First-principles data

| crystal | space group | system | experimental value | theory | remark | result |
|---|---|---|---|---|---|---|
| IrPt5Cu4 | P4/mmm, no. 123 | - | - | DFT-r2SCAN | - | bulk modulus 231 GPa |
| C22H14N2 | P21/c, no. 14 | under 3 GPa pressure | - | HSE06+D3(BJ) | - | computed band gap 2.66 eV |
| NaPbCoH6 | F-43m, no. 216 | - | - | MACE-MPA-0 (machine-learned potential) | - | lowest optical phonon at the zone centre (negative if imaginary) 76.47 cm⁻¹ |
| delta-MoN | P63mc, no. 186 | - | volume 10.01 Å³/atom (diffraction) | DFT-PBEsol | - | volume 9.8 Å³ per atom |
| Hf4Ru3Zn | P4/mmm | - | - | r2SCAN+rVV10 | - | energy of formation -0.70 eV per atom |
| Ta2CoZn | P4/mmm, no. 123 | - | - | DFT-PBEsol | - | volume 14.6 Å³ per atom |
| AgAuSnO2 | C2/c, no. 15 | - | - | DFT-r2SCAN | - | density 8.937 g/cm³; mean distance to the nearest neighbour 2.097 Å; lattice constant a 8.260 Å; lattice constant b 9.131 Å; lattice constant c 5.872 Å; β of the conventional cell 130.1 ° |
| Mo2TiN | P63/mmc, no. 194 | - | - | AM05 | doubtful: it includes the strain energy of another functional's geometry | energy of formation -0.19 eV per atom |
| Pd4AuCuSn2 | Pmmm | - | - | PET-OMat-S (machine-learned potential) | - | bulk modulus 129 GPa |
| Cs3O4F | I4/mmm, no. 139 | - | - | PET-OMAD-S (machine-learned potential) | - | volume 23.2 Å³ per atom |
| CoAgInBi | Pmn21, no. 31 | uniaxial strain ∥ [100]: -1.5% | - | DFT-r2SCAN | - | density of states within about 0.2 eV of the Fermi level 0.560 states/eV per atom; energy relative to the unstrained cell 0.841 meV/atom; uniaxial stress, positive in tension -0.793 GPa |
| MgInB4 | P6/mmm | - | - | DFT-PBEsol | without LO-TO splitting | top optical phonon 756 cm⁻¹ |